With r²SCAN+U, we obtain for CaF7NiY in P21 a mean atomic volume of 12 Å3/atom.
Calculations on Sb5B24O2N22Br6F in P1 with r²SCAN+rVV10 yield a mean atomic volume of 14 Å3/atom.
With r²SCAN+U, we obtain for Li3Ni2RuO6 in Fddd a mean atomic volume of 9 Å3/atom.
With r²SCAN+U+rVV10, we obtain for Bi2FeO6Pd in P1 a mean atomic volume of 13 Å3/atom.
In experiments on GeLi4S4 (Pnma), the volume is 18.59 Å³/atom (diffraction). With r²SCAN, we obtain for thio-LISICON GeLi4S4 a mean atomic volume of 19 Å3/atom.
With r²SCAN, we obtain for AlGa2InO6 in P21/m a mean atomic volume of 11 Å3/atom.
With r²SCAN, we obtain for FeSi3 in Pm-3m a mean atomic volume of 13 Å3/atom.
With r²SCAN+U, we obtain for ordered CoI0.5Br1.5 in P2221 a mean atomic volume of 33 Å3/atom.
Calculations on F6HfNa2 in P-31m with r²SCAN yield a mean atomic volume of 14 Å3/atom.
Calculations on AuF6HfIn in Cmme with r²SCAN yield a mean atomic volume of 17 Å3/atom.
With r²SCAN, we obtain for MoCrP2 in P-6m2 (no spin) a mean atomic volume of 13 Å3/atom.
Calculations on Ga3SbTe3 in R3m with r²SCAN+rVV10 yield a mean atomic volume of 30 Å3/atom.
Calculations on Hf3InN5 in C2/m with r²SCAN yield a mean atomic volume of 13 Å3/atom.
Calculations on NiO4Si in P-1 with r²SCAN+U yield a mean atomic volume of 12 Å3/atom.
With r²SCAN, we obtain for CaLiSb in P4/nmm a mean atomic volume of 25 Å3/atom.
Calculations on In6Nb3Si in P-421m with r²SCAN yield a mean atomic volume of 22 Å3/atom.